First-principles data

Crystal	Space group	System	Theory	Result	measured
PbSr$_{3}$SeS$_{3}$	#123	-	HSE	calculated minimum direct energy gap 1.83 eV	-
CaCu2Ga8	I4/mmm	-	r2SCAN, from the Fermi surface	average plasma frequency ω$_{p}$ 5.68 eV	-
Ga$_{2}$In$_{6}$SeS$_{7}$	#1	-	DD-r2SCANH with spin-orbit coupling	E$_{g}$^dir − E$_{g}$ (DD-r2SCANH) 0.38 eV	-
ThTeSe$_{2}$	#11	-	vdW-DF-cx	volume per atom 29.9 A^3/atom	-
SF$_{7}$B (100) surface	#11	-	r2SCAN+rVV10	surface energy per unit area 0.14 J/m2	-
cesium potassium aluminum oxide CsKAl$_{2}$O$_{4}$	#61	-	r2SCAN+rVV10	ΔH$_{f}$ -2.83 eV atom⁻¹	-
BiMnGeO5	Pbam	-	r2SCAN+U	formation energy with respect to competing phases 27 meV atom⁻¹	-
aluminum selenide AlSe	#160	(11-20) face	r2SCAN+rVV10	surface energy per unit area 0.87 J/m2	-
stannite Cu2ZnSiS4	I-42m	-	HSE	volume per atom 18.3 A^3/atom	Cu2ZnSiS4 (Pmn21): volume 18.26 Å³/atom (296 K, diffraction)
Ge$_{4}$O$_{7}$F	#44	-	r²SCAN	B$_{0}$ 197 GPa	-
Ga6GeAs4Se5	Imm2	-	r²SCAN	net spin moment 0.00 μB per atom	-
SrAlGeO3(BO3)	R-3	-	r²SCAN	B$_{0}$ 127 GPa	-